Compound	Symmetry	System	experimental value	Functional	Remark	Result
C6H5FN2	#2	at 3 GPa	-	HSE06+D3(BJ)	-	calculated minimum direct band gap 4.394 eV
ordered Cd0.5Mg0.5Se	#156	+3.6% shear, axes [11-20] and [1-100]	-	r²SCAN	-	average nearest-neighbor distance 2.597 Å; min. Mg–1NN distance 2.574 Å; d_max from Mg to its first coordination shell 2.600 Å
tantalum vanadium gallium silicide Ta4V6GaSi	#164	-	-	PET-OMat-S (machine-learned potential)	-	shear modulus (VRH average) 70.36 GPa; Hill Young's modulus E_H 187.1 GPa; c11 254.8 GPa; c12 134.5 GPa; c13 141.4 GPa; c33 311.8 GPa
Cu2HgSnSTe3	#8	-	-	r²SCAN	-	cell length a 8.601 Å; unit-cell edge length b 8.632 Å; lattice constant c 7.347 Å; volumetric mass density 6.418 g/cm^3; average nearest-neighbor distance 2.477 Å; cell angle beta (conventional cell) 125.2 °
niobium oxide Nb2O5	#2	at 12 GPa	-	r²SCAN+D3(BJ)	-	directionally averaged hole effective mass (harmonic mean) 1.082 mₑ
strontium ruthenium platinum oxide Sr8RuPtO12	#148	-	-	PBEsol	-	volume 14.6 Å^3/atom
barium zinc fluoride Ba2ZnF6	#139	-1% isotropic strain within the (110) plane	-	PBEsol	-	conduction-band effective mass 0.56 mₑ
MgPb3Se2Te2	#160	-1% isotropic strain within the (10-10) plane	-	HSE06	-	lattice constant c 42.82 Å; volumetric mass density 7.494 g/cm^3; average nearest-neighbor distance 3.009 Å; min. Pb–1NN distance 3.027 Å; d_max from Pb to its first coordination shell 3.237 Å; strain perpendicular to the (10-10) plane 0.928 %
VNiBi intermetallic	#194	-	-	rMS-RPBEl	not the ground state	calculated band gap 0.00 eV
ScSbSe3	#11	+1.6% isotropic strain within the (001) plane	-	HSE06+D3	-	volume 27.0 Å^3/atom
MnAl2GeO6	#146	-	-	rigid-ion Morse (force field)	-	volume 9.4 Å^3/atom
CaC2N2S2	#15	-	a = 9.617, b = 6.424, c = 7.872 Å (single crystal, single-crystal diffraction, on the paper's own axes)	r²SCAN	-	cell length a 9.756 Å; unit-cell edge length b 6.402 Å; lattice constant c 7.761 Å; volumetric mass density 2.141 g/cm^3; average nearest-neighbor distance 1.498 Å; cell angle beta (conventional cell) 90.36 °
La2MnZnAs2O2	#115	-	-	PBEsol+DMFT	-	largest long-lived d-shell local moment in the paramagnetic state 4.540 μB; highest instantaneous on-site magnetic moment of the d electrons 4.595 μB
ordered In0.8Al0.2P0.6Sb0.4	#44	-	-	HSE06	-	calculated minimum direct band gap 0.716 eV; directionally averaged hole effective mass (harmonic mean) 0.148 mₑ
L12 TiNi3	Pm-3m	-	TiNi3 (P63/mmc): volume = 11.67 Å³/atom (diffraction)	BEEF-vdW	-	volume 11.9 Å^3/atom
nickel antimonide Ni3Sb4	#12	-	-	N12	-	volume 17.8 Å^3/atom
Al7Sb5As2	R3m	-	-	r²SCAN+rVV10	-	calculated minimum direct band gap 0.830 eV
Pb3SnSe3Te	#38	-2% isotropic strain within the (001) plane	-	TASK	-	median photon energy of the optical transitions 3.125 eV
Fe3Zn	R-3m	spins alternating (11-20) planes	-	r²SCAN	-	volumetric mass density 7.950 g/cm^3; average nearest-neighbor distance 2.463 Å
AgCu5	P-62m	-	-	HISS	without LO-TO splitting	maximum zone-center phonon frequency (no LO-TO splitting) 211 cm⁻¹
strontium bismuth fluoride SrBiF5	#71	-	-	r²SCAN	-	conduction-band effective mass 0.61 mₑ
RhPdIn2 intermetallic	#225	-	-	LDA	-	lowest Γ-point phonon frequency excluding acoustic modes (imaginary reported as negative) 117.0 cm⁻¹
CdGaSbTe	#160	-	-	MS-PBEl	-	volume 32.2 Å^3/atom
Lu4Pd5In intermetallic	#123	-	-	HSE06	-	formation enthalpy -0.99 eV per atom
γ-MnS	P63mc	at 4.5 GPa	MnS (F-43m) at ambient pressure: volume = 21.95 Å³/atom (diffraction)	PBEsol	not the ground state	volume 19.3 Å^3/atom
ordered Rb0.5K0.5BaSb	#187	at the lattice parameters of CsKBa2Sb2	-	MN12-SX	-	calculated band gap 0.85 eV
C10H10O2S2	#15	+0.75% isotropic strain within the (010) plane	-	HSE06+D3	-	calculated minimum direct band gap 4.774 eV; strain energy E_s -0.029 meV atom⁻¹; average of the two in-plane principal stresses (tension taken as positive) 0.161 GPa
tantalum niobium nitride TaNbN	#129	-	-	HSE12	-	calculated band gap 0.00 eV
Ge6Se5Te	C2/m	+3% uniaxial strain along [100], other dimensions held	-	r²SCAN	-	average nearest-neighbor distance 2.639 Å; min. Se–1NN distance 2.515 Å; d_max from Se to its first coordination shell 3.319 Å
Ge3Se	#63	-	-	HSE06	-	volume 20.4 Å^3/atom
MnCuCoAl intermetallic	#216	-	-	LDA	-	mean density of states in a window of roughly ±0.2 eV centred on E_F 0.758 states/eV per atom; average v_F 3.578 10⁵ m/s; spin polarisation near the Fermi level -25.29 %; largest single-site spin moment (m_max) 2.713 μB
AuCu2AsSe4	#111	-	-	LDA	-	volume 19.1 Å^3/atom